Computed values

Q: What does PBEsol give for GeC3O8 [C2] (+3% uniaxial strain along [100])?
A: The mean atomic volume is 9.0 A^3/atom.

Q: What does LDA (VWN) give for ZrReS4 [P-6m2]?
A: The DOS near EF (about ±0.2 eV) is 0.601 states/eV per atom and the maximum atom-resolved spin moment is 0.000 μ_B.

Q: What does rigid-ion Morse (force field) give for orthorhombic TiBaO3 [Amm2] (biaxially strained by +2% in the (010) plane) (remark: doubtful)?
A: The mean atomic volume is 13.2 A^3/atom.
Measurements on unstrained TiBaO3 (Amm2) find a volume of 12.85 Å³/atom (diffraction).

Q: What does LDA give for BaMgPCl [P4/nmm]?
A: The DOS near EF (about ±0.2 eV) is 0.154 states/eV per atom.

Q: What does GW (G₀W₀@PBEsol) give for monoclinic HfSi2O6 [C2]?
A: The theoretical lowest direct bandgap is 7.670 eV.

Task: estimate the r2SCAN result for a nanosheet of SnTaS4 (in-plane εxx = εyy = +3%).
Answer: WF 5.71 eV

Q: What does r2SCAN give for cubic GeTe [Fm-3m]?
A: The G_Hill is 45.48 GPa, the isotropic Young's modulus in the Voigt–Reuss–Hill (VRH) scheme is 105.7 GPa, the elastic stiffness constant C11 is 158.9 GPa, the elastic stiffness constant C12 is -1.13 GPa and the elastic stiffness constant C44 is 30.57 GPa.
Experiment gives GeTe (R3m) a shear modulus of 20 GPa (resonant ultrasound spectroscopy at room temperature) and a Young's modulus of 50.9 GPa (resonant ultrasound spectroscopy at room temperature).

Q: What does PBE give for rhombohedral Ni4PtFe3 [R-3m] (biaxially strained by +2.25% in the (0001) plane)?
A: The DOS near EF (about ±0.2 eV) is 1.010 states/eV per atom, the spin polarisation of the electronic states near the Fermi level is -68.97 % and the maximum atom-resolved spin moment is 2.695 μ_B.

Q: What does PBEsol give for Sc2GaN3 [Immm]?
A: The electron effective mass m* is 0.38 m₀.

Task: estimate the LDA result for SnBi2Se2Te2 [R3m].
Answer: ΔHf -0.26 eV atom⁻¹

Q: What does PBE give for tetragonal ordered W0.5Mo0.5S3 [P4/mmm]?
A: The mean atomic volume is 25.7 A^3/atom.

Q: What does BLYP give for monoclinic Sn3TiS4Se4 [Cm] (remark: doubtful: it includes the strain energy of another functional's geometry)?
A: The ΔHf is -0.43 eV atom⁻¹.

Q: What does PBEsol give for monoclinic Mn4ScEuP4 [P2/m] (uniaxial strain ∥ [010]: +2.4%)?
A: The DOS near EF (about ±0.2 eV) is 0.787 states/eV per atom, the spin polarisation of the electronic states near the Fermi level is 18.57 %, the maximum atom-resolved spin moment is 6.350 μ_B, the strain-induced change in total energy is 3.444 meV per atom and the axial stress under uniaxial loading (tensile positive) is 3.167 GPa.

Q: What does PBE give for tetragonal ordered TiGa0.5Al0.5 [P4/mmm]?
A: The ΔHf is -0.44 eV atom⁻¹.

Q: What does PBE give for orthorhombic In2NAs [Pmn21] (under biaxial strain of +3.6% in the (001) plane, other dimensions fixed)?
A: The lowest ω_opt(Γ) (< 0 if imaginary) is 44.71 1/cm.

Q: What does r2SCAN+rVV10 give for a nanosheet of GaTe?
A: The theoretical band gap is 1.78 eV.